Simulation summary

Formula, Symmetry, Case, Method, Result, observed
trigonal Na4Ti5O12, P-3, -, r2SCAN, crystal density 3.73 g/cc; formation energy with respect to competing phases -14 meV per atom; cohesive energy per atom 5.93 eV atom⁻¹, -
MgBeTe2, I-42d, -, r2SCAN+rVV10, volume per atom 27.4 A^3/atom, -
(001) monoclinic SrRu3O9 surface, P2_1/m, -, r2SCAN, surface energy σ 0.84 J/m², -
monoclinic CsCrV2O7, P2/c, -, r2SCAN+rVV10, G-modulus 46 GPa; Young's modulus of elasticity 115 GPa, -
orthorhombic Al10Ge2O19, Cmc2_1, -, r2SCAN, formation enthalpy -2.96 eV atom⁻¹, -
(0001) hexagonal Hf3PbC2 surface, P6_3/mmc, -, r2SCAN, surface energy σ 1.50 J/m², -
AgIn3As2Te2, P-4m2, (114) surface, r2SCAN+rVV10, depth of the valence band maximum below the vacuum level in semilocal DFT 4.89 eV; electron affinity (semilocal DFT) 4.72 eV, -
triclinic Sr7Cu16GaO24, P1, -, r2SCAN+U, volume per atom 13.0 A^3/atom, -
rhombohedral Bi2OSe2, R-3m, -, HSE06+D3, calculated min. direct gap 0.40 eV; bandgap calculated with spin–orbit coupling (SOC) 0.14 eV; crystal density 8.62 g/cc; formation energy with respect to competing phases 207 meV per atom, -
tetragonal Ba7SrTi8O24, I4mm, Y dopant on a Ti site, "the study of a defect (r2SCAN, against HSE06's band edges, with one trapped carrier's self-interaction removed)", defect formation energy at mid-gap under the most favorable growth conditions 0.23 eV, -
Zr2AlB6, P6/mmm, dilute Cu solute, r2SCAN, ΔH_sol(Cu) 1.30 eV; dissolution energy of copper at saturation 1.93 eV; ΔV_rel(Cu) -3.5 Å3; heat of solution at saturation minus that from the element 0.63 eV, -
tetragonal Ca2AlO3Cl, P4/nmm, -, r2SCAN, crystal density 3.28 g/cc; formation energy with respect to competing phases 9 meV per atom; cohesive energy per atom 5.70 eV atom⁻¹, -
monoclinic Cu2CdSiSe2S2, C2, -, r2SCAN, crystal density 4.93 g/cc; formation energy with respect to competing phases 12 meV per atom; cohesive energy per atom 3.61 eV atom⁻¹, -
ZrSiO4, F-43m, -, r2SCAN, net spin moment 0.00 Bohr magnetons per atom, -
NdPt5, P6/mmm, "(0001) surface, slab: large", the study of adsorption in BEEF-vdW (on RPBE's structures), BEEF-vdW error estimate for E_ads(O) 0.20 eV, -
tetragonal HgInAlS4, I-4, -, HSE06, calculated min. direct gap 2.59 eV, -
Ta2Te, P4/nmm, -, r2SCAN+D4, elongation of the Wulff polyhedron 1; ECS flatness 5.81; percentage of total facet area from the dominant form in the equilibrium morphology 73 %; surface energy weighted by Wulff facet area fractions 0.47 J/m²; ΔEf (5 nm particle) -0.126 eV atom⁻¹; sphericity of the equilibrium crystal shape 0.58, -
perovskite CaMnO3, Pnma, -, r2SCAN+U, surface V_O formation energy 1.34 eV, -
hexagonal Zr2Ni3Si, P6_3/mmc, -, r2SCAN, bulk modulus B0 177 GPa, -
(001) orthorhombic Ta4Mo3Fe surface, Pmmm, -, r2SCAN, DFT-r2SCAN adsorption energy of atomic hydrogen -0.98 eV; DFT-r2SCAN adsorption energy of atomic sulfur -3.63 eV; r2SCAN-calculated ΔΔE_ads(H − S) 2.65 eV, -
(010) orthorhombic K3Au4 surface, Immm, -, r2SCAN, electron work function 1.61 eV, -
NdPt3B, P4mm, -, r2SCAN, volume per atom 16.4 A^3/atom, volume 16.06 Å³/atom (diffraction)
LaNiCuSn2, P4/nmm, "(101) surface, no spin", r2SCAN, electron work function 3.26 eV, -
hexagonal KSnAs, P6_3mc, -, r2SCAN+rVV10, crystal density 4.15 g/cc; formation energy with respect to competing phases -37 meV per atom; cohesive energy per atom 2.97 eV atom⁻¹, -